Simulation summary

| Formula | Symmetry | Theory | Result | experiment |
|---|---|---|---|---|
| PbNbSe₂ | P6̄m2 | r2SCAN | solar absorptance αs (flat surface) 53 %; plasmonic figure of merit −ε′/ε″ at 633 nm 0.00; R at 633 nm 39 % | - |
| Re₂RuB | Cmcm | r2SCAN | heat of formation -0.18 eV atom⁻¹ | - |
| LiNbS₂ | R3m | r2SCAN | volume 15.9 A^3/atom | LiNbS2 (P63/mmc): volume 15.49 Å³/atom (diffraction) |
| HfZr₃OCl₄ | R3m | r²SCAN+rVV10 | theoretical density 5.37 g cm⁻³; formation energy ΔEcp relative to the most competing phases 34 meV/atom; energy of cohesion 5.64 eV atom⁻¹; DOS(EF) 0.13 per eV per atom | - |